First-principles data

DD-RSH-CAM run on HfO2 [Pca21], -2% uniaxial strain along [010] finished: theoretical minimum direct band gap = 7.215 eV; vs expt.: unstrained HfO2 (monoclinic, P21/c): smallest direct gap 5.61 eV (powder, 300 K, diffuse reflectance)
r2SCAN50 run on NbCoSi [F-43m, #216], +4.5% [111] uniaxial strain finished: theoretical minimum direct band gap = 3.571 eV
HSE06 run on alpha-quartz SiO2, [1-100]–[0001] shear strain: +4.5% finished: theoretical minimum direct band gap = 7.946 eV, strain-induced change in total energy = 4.733 meV/atom, σ_shear = 2.662 GPa; vs expt.: unstrained SiO2 (P42/mnm): optical gap 8.75 eV (single crystal, 290 K, optical absorption threshold)
GW (G₀W₀@r2SCAN) run on MgZrN2 [R-3m], -1% biaxial strain in the (0001) plane finished: theoretical minimum direct band gap = 2.908 eV
TPSS run on RbNaMgSe2 [I-4m2, #119] finished: theoretical minimum direct band gap = 2.438 eV
rVV10 run on GaSc3Se3Te3 [Pm] finished: theoretical minimum direct band gap = 0.574 eV
HISS run on Rb3WO3F3 [R3, #146], [1-100]–[11-20] shear strain: +4.5% finished: theoretical minimum direct band gap = 6.934 eV
ωB97X run on GaAl2N3 [I4/mmm, #139], under biaxial strain of -1.6% in the (001) plane finished: theoretical minimum direct band gap = 10.19 eV; vs expt.: GaAl2N3 (alloy, P63mc): band gap 4.87 eV (film, optical transmittance and reflectance)
r2SCAN run on Cs2SnClBr5 [I4mm, #107], lattice fixed to that of Cs2GeClBr5 finished: theoretical minimum direct band gap = 1.811 eV
WC run on K2TlVSe4 [I-42m, #121] finished: theoretical minimum direct band gap = 1.215 eV
HSE06 run on MgLaCuP2 [P3m1, #156], lattice fixed to that of MgYCuP2 finished: theoretical minimum direct band gap = 1.676 eV
HSE06+D3(BJ) run on GaS [R3m, #160], under biaxial strain of +3% in the (0001) plane finished: theoretical minimum direct band gap = 1.979 eV; vs expt.: unstrained GaS (hexagonal, P63/mmc): smallest direct gap 3.05 eV